Al2NP (P3m1, #156) (+1.5% (0001) biaxial strain) was studied in SevenNet-l3i5 (machine-learned potential), where its volume equals 15.0 Å³ per atom.
Within BLYP, Ag3Bi (Pm-3m, #221) is found to have a volume of 22.6 Å³ per atom.
Within PET-MAD-S 1.6 (machine-learned potential), ordered Ga0.75Al0.25N (Pm, #6) (-2.25% (001) biaxial strain) is found to have a volume of 10.8 Å³ per atom.
Mn3CoGe4 (R3, #146) (under 4 GPa) was studied in PET-OMat-S (machine-learned potential), where its volume equals 12.9 Å³ per atom.
BaPbSn2O6 (Pmm2, #25) was studied in PBEsol, where its volume equals 14.0 Å³ per atom.
PtCoNi2B2 (Fmm2, #42) was studied in PBE, where its volume equals 9.7 Å³ per atom.
ordered Na0.5Li0.5BO2 (I-4, #82) (under 4.5 GPa) was studied in PBE, where its volume equals 7.9 Å³ per atom.
Within GFN1-xTB (tight binding), In8P7As (Fmm2) (-1% biaxial strain in the (001) plane) is found to have a volume of 26.6 Å³ per atom.
Within PBE, Hf3ZrS8 (P-4m2) is found to have a volume of 20.5 Å³ per atom.
CsCoAs3O9 (P1, #1) was studied in PBE+U, where its volume equals 16.6 Å³ per atom.
As3Se2S (P-3m1, #164) (under 5 GPa) was studied in PBEsol, where its volume equals 18.6 Å³ per atom.
ordered SrZr0.5Ti0.5O3 (I4/m, #87) (uniaxially strained by -1% along [001]) was studied in PET-MAD-S 1.6 (machine-learned potential), where its volume equals 12.8 Å³ per atom.
Within RPBE, Y2MnFePb2 (P-4m2, #115) is found to have a volume of 24.6 Å³ per atom.
Hf4CN3 (Cmmm, #65) (uniaxially strained by +0.75% along [010]) was studied in PBEsol, where its volume equals 11.6 Å³ per atom.
GaAlO3 (Cm) (-1% biaxial strain in the (001) plane) was studied in PBEsol, where its volume equals 9.9 Å³ per atom.
Within PBE, PtCuAlAs (Pmn2_1, #31) is found to have a volume of 15.9 Å³ per atom.
Within PBEsol, cubic double perovskite Sr2CrReO6 (remark: doubtful) is found to have a volume of 11.7 Å³ per atom.
Within PET-MAD-S 1.6+D3(BJ) (machine-learned potential), GaAl2N3 (P3m1, #156) (-3% (0001) biaxial strain) is found to have a volume of 10.2 Å³ per atom.
NbTiS3Se (P3m1, #156) was studied in PBE+D3(BJ), where its volume equals 19.1 Å³ per atom.
Within PBE, Cr4HfVC4 (C2/m, #12) is found to have a volume of 10.4 Å³ per atom.
Ga2AlBAs4 (Pm, #6) (uniaxially strained by +1.5% along [100]) was studied in PBE+D3(BJ), where its volume equals 20.4 Å³ per atom.
Within MACE-MPA-0 (machine-learned potential), AuCuSnBi (P2/m) (-0.8% uniaxial strain along [010]) is found to have a volume of 22.8 Å³ per atom.
Within PET-OMat-S (machine-learned potential), HfLu (P-6m2) is found to have a volume of 25.2 Å³ per atom.
In the lab, AuCd (Pm-3m) shows a volume of 18.30 Å³/atom (diffraction). CsCl-type AuCd was studied in BLYP, where its volume equals 19.9 Å³ per atom.